Cs2TaNbO6 (P4/mmm)
functional: LDA
calculated band gap: 1.32 eV

ordered Ge₁.₅Sn₁.₅N₄ (R3̄m, rhombohedral)
functional: GGA-PBEsol
effective mass of electrons: 0.13 m₀

Pb₂LaNaO₆ (I4̄2m, tetragonal)
functional: WC
volume per atom: 14.8 Å^3/atom

Pb2ZrTiO6 (Amm2), at 5 GPa
functional: GGA-PBEsol
longest Zr–neighbour distance in the first coordination sphere: 2.240 Å
volume change: -3.825 %

rutile germanium dioxide, under 7.5 GPa
functional: PBE+D3
volume per atom: 9.4 Å^3/atom
experimental value: GeO2 (P42/mnm) at ambient pressure: volume = 9.22 Å³/atom (diffraction)

SnRbCsF₆ (P3m1, trigonal), (101̄0) in-plane biaxial strain of +1%
functional: LDA
remark: doubtful
harmonic mean of the directional hole effective masses: 2.598 m₀

CdZnSSe (P3m1)
functional: LDA
calculated band gap: 1.11 eV
experimental value: Cd0.5Zn0.5S0.5Se0.5 (wurtzite, P63mc): band gap = 2.43 eV (film, 300 K, optical transmission)

SnIn₆Au₂ (P3̄m1, trigonal), P3m1 configuration, 17% heteroatomic pairs
functional: GGA-PBE
remark: doubtful: it includes the strain energy of another functional's geometry
relative energy vs. the P3̄m1 ordering with 33% heteroatomic pairs: -1.560 meV per atom

wurtzite zinc selenide (P6₃mc, hexagonal)
functional: GGA-PBEsol
remark: doubtful
mean clamped-ion dielectric constant: 7.288
experimental value: ZnSe (F-43m): electronic permittivity = 6.2

ordered Zr₀.₅Ti₀.₅N (P4/mmm, tetragonal), (100) in-plane biaxial strain of +2.25%
functional: GGA-PBE
calculated band gap: 0.00 eV

TiP (P63/mmc)
functional: PET-MAD-S 1.6 (machine-learned potential)
remark: doubtful: it relaxed to a cell whose proportions differ from the given one's by over 8%
volume per atom: 15.4 Å^3/atom

AlGa₂N₃ (Cm, monoclinic), uniaxial [100] strain of +3%, laterally clamped
functional: GGA-PBE
harmonic mean of the directional hole effective masses: 0.487 m₀
E_strain: 10.28 meV per atom
uniaxial stress (+ tensile, − compressive): 9.336 GPa

Hg2TeO3 (Pma2), at 1.5 GPa
functional: r2SCAN+D3(BJ)
a-axis lattice constant: 11.15 Å
b: 5.784 Å
c lattice constant: 3.407 Å
density: 8.719 g/cm3
mean nearest-neighbour (NN) spacing: 2.005 Å
shortest bond length from O to its first coordination sphere: 1.875 Å
experimental value: Hg2TeO3 (Pma2): a = 10.576, b = 5.958, c = 3.749 Å (diffraction, on the paper's own axes); Hg2TeO3 (magnolite, Pma2) at ambient pressure: density = 8.12 g/cm³ (X-ray)

SnMgO₂ (P4mm, tetragonal), under 1 GPa
functional: HSE06+D3(BJ)
calculated band gap: 2.07 eV

ordered W₀.₂₅Mo₀.₇₅N (C2/m, monoclinic), (001) in-plane biaxial strain of +1.5%
functional: PET-OMAD-S (machine-learned potential)
volume per atom: 10.0 Å^3/atom

MoW₆ (Fmmm, orthorhombic)
functional: GFN1-xTB (tight binding)
volume per atom: 17.3 Å^3/atom